Formula & Space group & Method & Volume [Å³ per atom] & measured \\
\hline
Cs2Pt3S4 & Fmmm & SevenNet-0+D3(BJ) (machine-learned potential) & 26.2 & volume 26.22 Å³/atom (diffraction) \\
Ba2Mg2AlGa & Imma & PBEsol & 30.3 & - \\
TiIrRh & P2/c & PBEsol & 14.2 & - \\
Cu₇Al₃ & C2/m & EAM (force field) & 12.2 & - \\
CsRb₂Ag₃P₂ & R3̄m & PBEsol & 28.3 & - \\
2H-SnS2 & P-3m1 & r²SCAN+D3(BJ)-ATM+SOC & 23.2 & - \\
YLuHf4C3N3 & P2/m & PBEsol & 12.5 & - \\
Au3Al3SeS5 & Cm & HSE06 & 20.0 & - \\
Sc₂Pd₂Ge & C2/c & r²SCAN & 17.6 & - \\
Co2In2SnSb & Cm & PBEsol & 19.0 & - \\
La₆NSe₃S₂ & C2/m & PBEsol & 24.7 & - \\
CsCl-type YRh & - & OFR2 & 19.5 & volume 19.77 Å³/atom (diffraction) \\
CoFe₂Se₄ & C2/m & SevenNet-l3i5 (machine-learned potential) & 16.5 & - \\
Hf₄Ti₂Si₃Ge & Cm & HSE06 & 17.6 & - \\
CaIrIn2 & Cmcm & PET-MAD-S 1.6 (machine-learned potential) & 22.4 & - \\
In₂Ga₂As₃Sb & Cm & r²SCAN & 27.2 & - \\
SrAsP₂ & Cm & LDA & 21.7 & - \\
LaPtGe₂ & P2₁/m & PET-MAD-S 1.6 (machine-learned potential) & 21.2 & - \\
Ti3WCo2 & P4/mmm & EAM (force field) & 15.2 & - \\
WInO4 & Pmmm & r²SCAN & 12.3 & - \\
Ta₃Te₅Se & Cm & rVV10 & 26.9 & - \\
CsKO₈BrCl & R3m & r²SCAN & 17.7 & - \\
B1 neptunium monosulfide & - & PET-OMat-S (machine-learned potential) & 20.8 & - \\
TaWReS₆ & Cm & SevenNet-0+D3(BJ) (machine-learned potential) & 17.5 & - \\
BaN₃Br & P2₁/m & PBEsol & 19.9 & - \\
Hg2Zn3Se3Te2 & R3m & PBEsol & 27.1 & - \\
SmTlSe₂ & R3̄m & CHGNet 0.3.0 (machine-learned potential) & 31.3 & - \\
FeRu₂B₃ & R32 & rVV10 & 9.7 & - \\
CaBe2P2 & P-3m1 & HSE06 & 15.9 & - \\
Pb₂SeTe & Pmn2₁ & HSE06 & 32.4 & - \\
Rb₃KNa₂Li₂Te₄ & Fmm2 & r²SCAN & 34.6 & - \\
Zr₃TiFe₂As₃ & Amm2 & r²SCAN & 16.5 & - \\